Calculated properties

We ran B3PW91 on HfZrS3Se [Cm] and found that its computed direct gap E_g,dir is 1.959 eV.

We ran r²SCAN+D3(BJ) on Hf2TiSe3Te3 [P3m1] (under an applied pressure of 0.5 GPa) and found that its a is 3.775 Å, its c-axis length is 19.26 Å, its ρ_calc is 7.155 g/cm^3, its mean nearest-neighbour (NN) spacing is 2.718 Å, its min. Hf–1NN distance is 2.646 Å and its distance from hafnium to the furthest atom in its first coordination sphere is 2.868 Å.

We ran HSE on MgLa2TiO6 [C2/m] and found that its computed band gap is 4.98 eV.

We ran MACE-MPA-0 (machine-learned potential) on InGa5NPAs4 [Pmm2] and found that its ΔE_f is -0.29 eV per atom.

As measured, Ge2N2O (Cmc21) has a volume of 13.68 Å³/atom (diffraction). When Ge2N2O [Cmc21] is calculated with SevenNet-0 (machine-learned potential), the volume per atom is 14.3 Å³/atom.

When LiAlTe2O8 [C2/m] is calculated with MS-PBEl, the ΔE_f is -1.36 eV per atom.

When ordered RbMg0.5Cd0.5F3 [Fm-3m] is calculated with HSE, the computed direct gap E_g,dir is 7.379 eV.

When CdIr2Sn2 [P-3m1] (+1% biaxial strain parallel to (0001)) is calculated with CHGNet 0.3.0 (machine-learned potential) (remark: without LO-TO splitting), the top zone-centre optical mode is 109 cm⁻¹.

When In2Ga3Ge [Pm] is calculated with HISS, the electronic density of states near the Fermi level (within about 0.4 eV) is 0.356 states/eV per atom.

When CsKTa2O6 [Fm-3m] is calculated with revTPSS (remark: doubtful), the directional harmonic mean hole mass ⟨1/m_h*⟩⁻¹ is 1.398 mₑ.

In the lab, SnO2 (P42/mnm) shows a volume of 11.91 Å³/atom (diffraction). We ran DFT-LDA on rutile SnO2 [P42/mnm] and found that its volume per atom is 11.7 Å³/atom.

When Tl2Cu6Se3S [Cm] is calculated with HSE, the ΔE_f is -0.32 eV per atom.

We ran HSE on ScVSi [P4/nmm] and found that its computed band gap is 0.00 eV.

When CrSbF6 [R-3] (+3% shear deformation between [1-100] and [0001]) is calculated with r²SCAN (remark: doubtful: it relaxed to a cell whose proportions differ from the given one's by over 8%; without LO-TO splitting), the top zone-centre optical mode is 565 cm⁻¹.

We ran r²SCAN on In3AlSb2As2 [C2] (at 2 GPa) and found that its volume per atom is 29.1 Å³/atom.

When NaSrInF6 [P312] is calculated with HSE (remark: doubtful: two programs disagree under PBEsol; without LO-TO splitting), the top zone-centre optical mode is 497 cm⁻¹.

When Ca3La4O9 [R32] is calculated with GGA-PBEsol, the ΔE_f is -3.12 eV per atom.

We ran PBE0 on Ga2SnI6 [R3] and found that its computed band gap is 3.33 eV.

In experiments on unstrained GaPO4 (quartz type, P3121), the refractive index is 1.603 (at 589 nm). When GaPO4 [I-4] (+1% uniaxial deformation along [110]) is calculated with HSE06+BSE, the binding energy of the lowest zero-momentum exciton is 1.412 eV, the energy of the lowest optically active exciton is 6.118 eV and the BSE refractive index at 589 nm is 1.605.

When LiYAuIn [F-43m] is calculated with vdW-DF, the lowest optical phonon frequency at Γ (imaginary shown as negative) is 104.2 cm⁻¹.

When TaMoN2 [Pmn21] is calculated with r²SCAN, the volume per atom is 12.4 Å³/atom.

We ran HSE on CaAgMgSi2 [I-4m2] (with the lattice vectors of CaAgZnSi2) (remark: without LO-TO splitting) and found that its top zone-centre optical mode is 522 cm⁻¹.

When ScPdNi4 [F-43m] is calculated with DFT-LDA (remark: doubtful: it includes the strain energy of another functional's geometry), the ΔE_f is -0.40 eV per atom.

We ran DFT-LDA on Nb3CoAl3Ga2 [P-62m] (with the lattice vectors of Nb3CoAl3Si2) and found that its computed band gap is 0.00 eV.